Simulation summary

## InSbS3 [C2/m]
r2SCAN+D3(BJ)-ATM results
mean atomic volume: 24.5 Å3/atom

## Bi3SbS2Se2Te2 [Cm]
rev-vdW-DF2 results
mean atomic volume: 29.5 Å3/atom

## Mg2HgZnSe2S2 [C2]
DFT (r2SCAN) results
mean atomic volume: 24.3 Å3/atom

## W4Fe6V6Zr7Hf [R3m]
MACE-MPA-0 (machine-learned potential) results
mean atomic volume: 16.4 Å3/atom

## BaMgSi [Pnma]
mBEEF results
mean atomic volume: 27.7 Å3/atom
expt.: BaMgSi (P4/nmm): volume = 27.88 Å³/atom (diffraction)

## Ni2Pd3Fe [P2/m]
DFT (PBEsol) results
remark: doubtful: it relaxed to a cell whose proportions differ from the given one's by over 8%
mean atomic volume: 12.8 Å3/atom

## Al2In3P2As3 [Imm2]
PET-OMat-S+D3(BJ) (machine-learned potential) results
mean atomic volume: 24.9 Å3/atom

## λ-MnO2
r2SCAN+rVV10 results
remark: not the ground state
mean atomic volume: 10.7 Å3/atom
expt.: MnO2 (P42/mnm): volume = 9.25 Å³/atom (diffraction)

## AlGaInP3 [Cc]
r2SCAN+D3(BJ) results
mean atomic volume: 21.7 Å3/atom

## Ti2VSi2Ge [Cmmm]
PET-MAD-S 1.6 (machine-learned potential) results
mean atomic volume: 14.4 Å3/atom

## CuTiZr2 [P4/mmm]
PET-MAD-S 1.6 (machine-learned potential) results
mean atomic volume: 18.9 Å3/atom

## Fe5S4 [I4/m]
MACE-MPA-0 (machine-learned potential) results
mean atomic volume: 13.0 Å3/atom

## RuMo2V3 [Cmmm]
DFT (PBEsol) results
mean atomic volume: 13.7 Å3/atom

## AlGa3P3Sb [R3m]
DFT (PBEsol) results
mean atomic volume: 22.2 Å3/atom

## CoTiSrBa3O8 [Amm2]
PET-OMat-S (machine-learned potential) results
mean atomic volume: 15.0 Å3/atom

## CsHg2GaTe4 [I222]
hybrid DFT (HSE06) results
mean atomic volume: 41.1 Å3/atom